Hf2MoCo6Al3 [P4/mmm], +1.2% biaxial strain in the (001) plane
functional: PBEsol
strain component in the direction normal to (001): -1.118 %

Ag₂SiS₃ [P2₁/c]
functional: PBEsol
effective mass of electrons: 0.23 m0

Be₂HgZn₂Se₅ [R3m], -1.5% [112̄0] uniaxial strain
functional: r2SCAN
mean ε_trans: 0.414 %

CS₁₄ [R3̄m]
functional: HSE06+D3
effective mass of electrons: 0.67 m0

GdAgOS [P4/nmm]
functional: PBEsol
ΔEf: -2.00 eV atom⁻¹

PtCo₄ [I4/m]
functional: PBEsol+DMFT
max. long-lived d moment (PM state): 0.812 Bohr magnetons
max. d-shell μ_inst: 1.642 Bohr magnetons
quasiparticle mass enhancement: 2.245

Nb₈Mn [I4/mmm]
functional: GFN1-xTB (tight binding)
remark: without LO-TO splitting
top zone-centre optical mode: 202 1/cm

Zn₂ScPN₄ [I4̄]
functional: v2-sregTM
harmonic mean of the directional hole effective masses: 1.425 m0

BaPbTi₂O₆ [Amm2], under an applied pressure of 20 GPa
functional: HSE06
calculated band gap: 2.97 eV

V4RhPt [F-43m], +1.2% biaxial strain in the (001) plane
functional: r2SCAN
crystal density: 10.29 g/cc
mean nearest-neighbour distance: 2.544 angstrom
smallest first-neighbour distance of rhodium: 2.810 angstrom
longest Rh–neighbour distance in the first coordination sphere: 2.974 angstrom
strain component in the direction normal to (001): -1.345 %

Sr₂Pt₃AuSn₄ [P4̄m2]
functional: r2SCAN
mean atomic volume: 23.6 A^3/atom

TaN [P63/mmc], at 1.5 GPa
functional: optB86b-vdW
mean atomic volume: 10.8 A^3/atom
experimental value: TaN (P63/mmc) at ambient pressure: volume 9.89 Å³/atom (diffraction)

Ga₃AlSe₃S [P3m1]
functional: r²SCAN+D3(BJ)
median of the energy distribution of optical transitions: 5.495 eV

stannite-type Cu₂CdGeTe₄, applied [110]–[001] shear of +3%
functional: N12
energy difference ΔE with respect to the unstrained lattice: 2.203 meV atom⁻¹
shear stress: 0.852 GPa

SbGaCl₆ [R3̄]
functional: HSE06
calculated band gap: 2.91 eV

Sc₄Co₂Sn₅ [C2/m]
functional: MACE-MPA-0 (machine-learned potential)
K0: 71 GPa